formula, system, theory, computed smallest direct gap [eV], experiment
vacancy-ordered double perovskite cesium hexachlorostannate(IV), -3% biaxial strain in the (001) plane, GGA-PBE, 2.471, unstrained Cs2SnCl6 (Fm-3m): optical gap = 4.66 eV (diffuse reflectance)